Computed values

When Pb2Si6C7Ge (#156) ((0001)-plane biaxial strain: -1.2%) is calculated with DFT-LDA, the calculated band gap is 0.0 eV. We ran PBE+D3(BJ) on ordered ReS1.25Se0.75 (#6) ((001)-plane biaxial strain: -1.5%) and found that its density of states within about 0.4 eV of the Fermi level is 0.278 states/eV per atom, its energy relative to the unstrained cell is 6.115 meV/atom and its mean in-plane stress, positive in tension is -3.680 GPa. We ran DFT (PBEsol) on AgLiTa2S6 (#65) (under 3 GPa pressure) and found that its volume is 19 Å³ per atom. We ran r2SCAN meta-GGA on Pb3ZrNb2O9 (P4mm) (+1.6% uniaxial strain along [001]) and found that its density of states within about 0.4 eV of the Fermi level is 0.286 states/eV per atom, its energy relative to the unstrained cell is 2.145 meV/atom and its uniaxial stress, positive in tension is 3.050 GPa. When ordered Si0.5Ge0.5 (#6) (uniaxial [010] strain of -0.8%) is calculated with Tersoff (force field), the volume is 21 Å³ per atom. When ScVAs2 (#166) ((0001)-plane biaxial strain: +0.8%) is calculated with PET-OMat-S (machine-learned potential), the volume is 18 Å³ per atom. In experiments on unstrained MgSiO3 (P21/c), the volume is 10.45 Å³/atom (diffraction). We ran rigid-ion Morse (force field) on clinoenstatite (MgSiO3) ((010)-plane biaxial strain: +0.8%) and found that its volume is 11 Å³ per atom. When Co6Zn2BN (#123) is calculated with MACE-MPA-0 (machine-learned potential), the volume is 11 Å³ per atom. We ran PET-MAD-S 1.6 (machine-learned potential) on ordered Sn0.5Ge0.25Si0.25 (#115) and found that its shear modulus (Hill average) is 24.27 GPa, its Young's modulus (Hill average) is 63.34 GPa, its elastic constant C11 is 90.75 GPa, its elastic constant C12 is 28.48 GPa, its elastic constant C13 is 43.29 GPa and its elastic constant C33 is 75.22 GPa. When wurtzite CdTe (P63mc) is calculated with MACE-MPA-0 (machine-learned potential), the energy relative to the rocksalt structure is -179.9 meV/atom. We ran DFT (PBE) on Hf2Zr5N7 (R-3m) (-2.25% biaxial strain in the (0001) plane) and found that its strain normal to the (0001) plane is 1.951 %. When TaSiC2 (#186) is calculated with LAK, the density of states within about 0.4 eV of the Fermi level is 0.296 states/eV per atom. We ran PET-OMat-S (machine-learned potential) on TiMoN2 (#166) (remark: without LO-TO splitting) and found that its highest zone-center phonon is 525 cm⁻¹. When Tl2CS (R-3m) is calculated with PET-MAD-S 1.6 (machine-learned potential), the volume is 19 Å³ per atom. We ran GW (G0W0@PBE) on SrLaGaO4 (I4mm) and found that its calculated band gap is 5.2 eV. We ran GLLB-SC on Pb2SSe (P-3m1) and found that its electron effective mass is 0.29 electron masses.